Computed values

Ir3Rh3Sc2B (R3m) / r²SCAN / total magnetic moment per atom: 0.0 μ_B/atom
Cr3Al2Fe3O12 (R3) / r²SCAN / total magnetic moment per atom: 0.4 μ_B/atom
Ir3Hf3Ge2 (Cmcm) / r²SCAN / formation energy from the elements: -0.8 eV atom⁻¹
EuB2OF6 (P1) / r²SCAN+rVV10 / density: 4.63 g/cc / energy relative to the most stable decomposition products: 34 meV/atom / cohesive energy: 5.68 eV atom⁻¹
GaLaO3 (Imma) / r²SCAN / V/N: 12 Å^3/atom; vs expt.: GaLaO3 (Pnma): volume = 11.78 Å³/atom (diffraction)
Fe2CoF6 (P42/mnm) / r²SCAN+U / density: 4.35 g/cc / energy relative to the most stable decomposition products: 2 meV/atom
CuAgCs2F5 (I4mm), bands: r2scan / constrained RPA (on r²SCAN's bands without spin) / partially screened Coulomb interaction U of the frontier d bands (cRPA): 3.2 eV / U/W for the frontier d manifold in the constrained random-phase approximation: 4.69 / ion-to-ion electron-transfer cost over the orbitals' spread due to hopping: 4.29
Zn5RuSc2 (Pn-3m) / r²SCAN / formation energy from the elements: -0.3 eV atom⁻¹
Co9Fe3Ti4 (Pm-3m) / r²SCAN / density: 7.53 g/cc / energy relative to the most stable decomposition products: 13 meV/atom / cohesive energy: 4.98 eV atom⁻¹ / DOS(EF): 0.39 per eV per atom
Ga2Co3Nb2 (R3m) / r²SCAN / formation energy from the elements: -0.3 eV atom⁻¹
matlockite-type YOCl / G0W0 from r²SCAN (with r²SCAN's spin-orbit coupling added) / calculated G0W0+SOC direct band gap: 7.18 eV / calculated G0W0+SOC direct–fundamental gap difference: 0.03 eV
Sr9Cs2S9 (I4/mmm) / r²SCAN / density: 3.36 g/cc / cohesive energy: 4.36 eV atom⁻¹
AuCs2O (Pnnm) / r²SCAN / density: 6.53 g/cc / energy relative to the most stable decomposition products: 66 meV/atom / cohesive energy: 2.79 eV atom⁻¹
MoO3 (Cmcm) / r²SCAN+U / density: 4.29 g/cc / energy relative to the most stable decomposition products: 34 meV/atom; vs expt.: MoO3 (rhombic, Pnma): density = 4.7 g/cm³
Sn2MgCl6 (R3) / r²SCAN+rVV10 / total magnetic moment per atom: 0.0 μ_B/atom
ThCaLi2Se4 (Pm) / r²SCAN / density: 4.63 g/cc / energy relative to the most stable decomposition products: 28 meV/atom / cohesive energy: 4.51 eV atom⁻¹
HgAlCrF5 (C2/c) / r²SCAN+U / V/N: 17 Å^3/atom
Zn2Li2O3 (C2) / r²SCAN / formation energy from the elements: -1.7 eV atom⁻¹
SrBe2P2 (P-3m1) / HSE06 / calculated Eg: 1.2 eV
FeRb2F4 (I4/mmm) / HSE06 / calculated min. direct gap: 3.55 eV / density: 4.06 g/cc
Nb3Ra2RbO10 (Cm) / HSE06 / formation energy from the elements: -2.8 eV atom⁻¹
SnHgK2Te4 (I-42m) / HSEsol / calculated min. direct gap: 1.47 eV / calculated Eg^SOC: 0.98 eV / density: 5.63 g/cc / energy relative to the most stable decomposition products: -12 meV/atom
LuTlTe2 (R-3m) / HSE06 / calculated min. direct gap: 2.14 eV
TlLu2SCl5 (P-1) / PBE / V/N: 30 Å^3/atom
FeI2 (Pnnm) / r²SCAN+U / V/N: 32 Å^3/atom
PtCs2O2 (Immm), spin-unpolarized / r²SCAN / shear modulus G: 26 GPa / Young's modulus of elasticity: 69 GPa
RbBr2 (I4/mmm) / HSE06 / calculated min. direct gap: 2.62 eV
NbS2Cl2 (C2/m) / r²SCAN+rVV10 / calculated smallest direct bandgap minus fundamental bandgap of an isolated layer: 0.00 eV / isolated-layer ionization energy IE (work function if metallic): 5.93 eV / vacuum level offset ΔE_vac between the two sides of an isolated layer: 0.00 eV / calculated Eg(monolayer) − Eg(bulk): 0.29 eV / net magnetic moment per unit area of a freestanding monolayer: 0 μB per nm²
Y2Ir3Si5 (Ibam) / PBE / formation energy from the elements: -1.0 eV atom⁻¹
Fe3BiO6 (R3) / r²SCAN+U / density: 6.91 g/cc / energy relative to the most stable decomposition products: 73 meV/atom
NbFeSr2O6 (C2/m) / r²SCAN / total magnetic moment per atom: 0.0 μ_B/atom
Fe2AsF3 (I-4m2) / a test of r²SCAN+U's magnetic order (no splitting calculated) / HSE06 mean altermagnetic band splitting: 0.000 eV